1. Sb4TeSe3Cl4 [P3m1], -1.6% biaxial strain parallel to (0001): BEEF-vdW mean electron mass 0.27 m_e
2. Ti5RuFe4 [P4/mmm]: PBEsol+SOC density of states within about 0.2 eV of the Fermi level 0.338 states/eV per atom
3. Bi2Pb2O7 [Fd-3m]: DFT-r2SCAN energy of formation -1.15 eV/atom
4. β′-TiCu4, +4.5% biaxial strain parallel to (001): DFT-HSE06 density of states within about 0.2 eV of the Fermi level 0.238 states/eV per atom
5. HfNb2MoAs4 [Pmm2]: DFT-PBEsol (remark: doubtful: the average over energy may be far from the value at the Fermi level itself, and can even change the other way) density of states within about 0.2 eV of the Fermi level 0.280 states/eV per atom
6. Nb3TiSi2Sn2 [P-6m2]: DFT-r2SCAN volume 19.1 Å³/atom
7. Cu2ZnGeSe4 [Pmn21], +1.6% biaxial strain parallel to (100): DFT-HSE06 calculated smallest direct gap 0.891 eV; vs experimental value: unstrained Cu2ZnGeSe4 (I-4): band gap = 1.38 eV (powder, diffuse reflectance)
8. Sr3ZnS4 [P4/mmm]: mBEEF mean electron mass 0.33 m_e
9. anti-Ruddlesden–Popper Ca4As2O [I4/mmm]: DFT-HSE06 (remark: doubtful: it includes the strain energy of another functional's geometry) energy of formation -1.83 eV/atom
10. SrBiFeZrO6 [R3]: DFT-HSE06 (remark: not the ground state) net moment 0.50 μB/atom
11. ordered Mo0.5W0.5C [P-6m2], in the NbMoC2 lattice: DFT-HSE06 calculated band gap 0.00 eV; vs experimental value: unstrained Mo0.5W0.5C (hexagonal, P-6m2): band gap = 0 eV (a metal, no gap)
12. GdPt3Ge [P4mm]: HISS volume 18.6 Å³/atom
13. Sb [Im-3m]: HSEsol calculated band gap 0.00 eV; vs experimental value: Sb (amorphous): band gap = 0.1 eV
14. OsSn2 [I4/mcm], uniaxial strain ∥ [100]: +3%: DFT-PBEsol volume 19.7 Å³/atom
15. MgSc2Se4 [I-4]: DFT-r2SCAN hole mass (harmonic mean over directions) 3.320 m_e, shear modulus (Hill average) 9.63 GPa, Young's modulus (Hill average) 25.60 GPa, elastic constant C11 30.79 GPa, elastic constant C12 21.38 GPa
16. cubic perovskite CaNbO3 [Pm-3m]: r²SCAN+rVV10 volume 12.7 Å³/atom